DFT results

Q: What does PBE give for Ba<sub>2</sub>TiPbO<sub>6</sub> (No. 123) (under an applied pressure of 5 GPa)?
A: The V/N is 14 Å³ per atom.

Q: What does PBEsol give for Ti<sub>2</sub>GeO<sub>6</sub> (No. 21) (+2.4% uniaxial strain parallel to [100])?
A: The V/N is 19 Å³ per atom.

Task: estimate the PBE result for C14 HfAl2 (P63/mmc).
Answer: V/N 17 Å³ per atom

Task: estimate the PBE result for HfTaSi (No. 38).
Answer: V/N 18 Å³ per atom

Task: estimate the PBE result for Mn2Co4InAl (R-3m).
Answer: V/N 12 Å³ per atom

Task: estimate the r2SCAN result for LiPt6Mg (P4/mmm).
Answer: V/N 15 Å³ per atom

When unstrained Ca2SnO4 (Pbam) is measured, the volume is 13.02 Å³/atom (diffraction).
Q: What does rigid-ion Morse (force field) give for Ca<sub>2</sub>SnO<sub>4</sub> (No. 55) (-1% uniaxial strain parallel to [001])?
A: The V/N is 13 Å³ per atom.

Q: What does PBE give for ordered Si<sub>0.5</sub>Ge<sub>0.5</sub> (No. 164)?
A: The V/N is 22 Å³ per atom.

Q: What does LDA give for CdZnSSe (P3m1)?
A: The V/N is 23 Å³ per atom.

As measured, InP (F-43m) has a volume of 25.03 Å³/atom (diffraction).
Task: estimate the GFN1-xTB (tight binding) result for zinc-blende InP.
Answer: V/N 27 Å³ per atom

Task: estimate the r2SCAN result for Ge3Si5 (Amm2).
Answer: V/N 21 Å³ per atom

Q: What does LAK give for ScBa<sub>2</sub>TaO<sub>6</sub> (No. 25)?
A: The V/N is 14 Å³ per atom.

Task: estimate the CHGNet 0.3.0 (machine-learned potential) result for AuSbSSe (Amm2) (at 2 GPa).
Answer: V/N 22 Å³ per atom

Q: What does MACE-MPA-0 (machine-learned potential) give for TiCoGe2 (P4/mmm)?
A: The V/N is 14 Å³ per atom.

Q: What does PET-OMat-S (machine-learned potential) give for AgGaSeTe (No. 156) (-2.4% uniaxial strain parallel to [0001])?
A: The V/N is 23 Å³ per atom.

Q: What does PET-OMat-S+D3(BJ) (machine-learned potential) give for WMoSe<sub>3</sub>Te (No. 156) (-2.25% uniaxial strain parallel to [1-100])?
A: The V/N is 21 Å³ per atom.

Experimentally, unstrained Na2GeO3 (Cmc21) has a volume of 13.78 Å³/atom (diffraction).
Task: estimate the PBEsol result for Na<sub>2</sub>GeO<sub>3</sub> (No. 36) ((001)-plane biaxial strain: -3%).
Answer: V/N 14 Å³ per atom

Experiment gives Ta5B6 (Cmmm) a volume of 10.61 Å³/atom (diffraction).
Task: estimate the SevenNet-0 (machine-learned potential) result for Ta<sub>5</sub>B<sub>6</sub> (No. 65).
Answer: V/N 11 Å³ per atom

When LiSbO3 (Pnna) is measured, the volume is 10.78 Å³/atom (diffraction).
Q: What does MACE-MPA-0 (machine-learned potential) give for LiSbO<sub>3</sub> (No. 148)?
A: The V/N is 12 Å³ per atom.

Experiment gives MnPt (P4/mmm) a volume of 14.66 Å³/atom (diffraction).
Q: What does MACE-MPA-0 (machine-learned potential) give for B2 MnPt (remark: not the ground state)?
A: The V/N is 15 Å³ per atom.

In the lab, BaCO3 (Pnma) shows a volume of 15.23 Å³/atom (298 K, diffraction).
Task: estimate the MACE-MPA-0 (machine-learned potential) result for BaCO3 (C2/m).
Answer: V/N 16 Å³ per atom

Q: What does rVV10 give for Ga2AlBAs4 (Pmm2)?
A: The V/N is 25 Å³ per atom.

Q: What does MACE-MPA-0 (machine-learned potential) give for Ga<sub>3</sub>AsSb<sub>2</sub> (No. 44)?
A: The V/N is 28 Å³ per atom.

Q: What does PBEsol give for IrCu2Al6 (P2/m)?
A: The V/N is 16 Å³ per atom.

Q: What does PBE give for AuAgZn6 (R-3m) (at 7.5 GPa)?
A: The V/N is 15 Å³ per atom.

Q: What does r2SCAN give for Al<sub>3</sub>PAsSb (No. 156)?
A: The V/N is 24 Å³ per atom.

As measured, BaTiO3 (Amm2) has a volume of 12.85 Å³/atom (diffraction).
Q: What does SevenNet-l3i5 (machine-learned potential) give for orthorhombic perovskite BaTiO<sub>3</sub>?
A: The V/N is 14 Å³ per atom.

Q: What does PBE give for Ba<sub>2</sub>SrZr<sub>3</sub>O<sub>9</sub> (No. 164)?
A: The V/N is 15 Å³ per atom.

Task: estimate the PBEsol result for TiSnS<sub>4</sub> (No. 65).
Answer: V/N 21 Å³ per atom

Task: estimate the PBE result for BaCaV<sub>2</sub>O<sub>6</sub> (No. 187).
Answer: V/N 13 Å³ per atom

Q: What does r2SCAN give for CuGaSeTe (No. 24)?
A: The V/N is 25 Å³ per atom.

Task: estimate the PET-MAD-S 1.6 (machine-learned potential) result for TiWSi4 (Amm2) (+1% uniaxial strain along [100]).
Answer: V/N 14 Å³ per atom